DFT results

compound; space group; system; functional; remark; result; measured
rock-salt HfC; Fm-3m; -; r2SCAN meta-GGA; without LO-TO splitting; ω_max(Γ) 419 cm⁻¹; -
trigonal B2AlP2As; P3m1; -; r²SCAN+rVV10; -; density of states within about 0.2 eV of the Fermi energy 0.207 states/eV per atom; -
tetragonal Al2AsSb; P-4m2; +1.2% strain applied along the [001] axis; DFT (PBEsol); -; average volume per atom 26.1 Å³ per atom; -
Heusler ZrNi2Ga; Fm-3m; -; DFT-LDA; -; calculated band gap E_g 0.00 eV; band gap = 0 eV (a metal, no gap)
rock-salt ZrC; -; +1.5% (001) biaxial strain; r2SCAN meta-GGA; -; intrinsic resistivity at 300 K 20.4 μΩ·cm; unstrained ZrC (Fm-3m): resistivity = 63.3 μΩ cm (298 K, conductivity)
rutile MgF2; P42/mnm; +1% uniaxial strain along [001]; DFT (PBE); -; calculated direct gap E_g,dir 6.999 eV; unstrained MgF2 (P42/mnm): optical gap = 11.8 eV (single crystal)
fcc Zr; -; -; PET-MAD-S 1.6 (machine-learned potential); -; "longitudinal acoustic velocity (polycrystalline average) 3.846 km/s; transverse sound velocity v_t of the polycrystalline aggregate 1.615 km/s; elastic-constant Debye temperature T_D 189.5 K"; Zr (P63/mmc): longitudinal speed of sound = 4.648 km/s, transverse speed of sound = 2.3 km/s, Debye temperature = 290 K (calorimetric, low-temperature limit)
AgCuGe2; P-3m1; on the lattice of AgCuSn2; DFT (PBEsol); -; "ρλ figure of merit for basal-plane transport 9.529 10⁻¹⁶ Ω m²; ρλ along the c-axis 17.74 10⁻¹⁶ Ω m²"; -
C15 W2Hf; Fd-3m; -; PET-OMat-S (machine-learned potential); -; average volume per atom 18.4 Å³ per atom; volume = 18.28 Å³/atom (diffraction)
3R-CaSi2; -; -1.2% strain applied along the [11-20] axis; r2SCAN meta-GGA; -; average volume per atom 22.3 Å³ per atom; unstrained CaSi2 (P-3m1): volume = 22.25 Å³/atom (diffraction)
L10 ZnPt; -; at 2.5 GPa; optB88-vdW; -; average volume per atom 14.6 Å³ per atom; ZnPt (P4/mmm) at ambient pressure: volume = 14.40 Å³/atom (diffraction)
gamma-AlTi; -; at 10 GPa; MACE-MPA-0 (machine-learned potential); -; lowest zone-center optical phonon frequency (negative if imaginary) 260.9 cm⁻¹; -
TaWCo6; P-6m2; -; DFT-LDA; -; density of states within about 0.2 eV of the Fermi energy 0.967 states/eV per atom; -
trigonal MoWC; P3m1; -; r2SCAN meta-GGA; -; elastic-constant Debye temperature T_D 506.3 K; -
trigonal AlYN2; P3m1; -; PET-OMAD-S (machine-learned potential); -; B_0 126 GPa; -
Cs2HgO2; I4/mmm; -; DFT (PBEsol); doubtful; CBM effective mass 0.78 m_e; -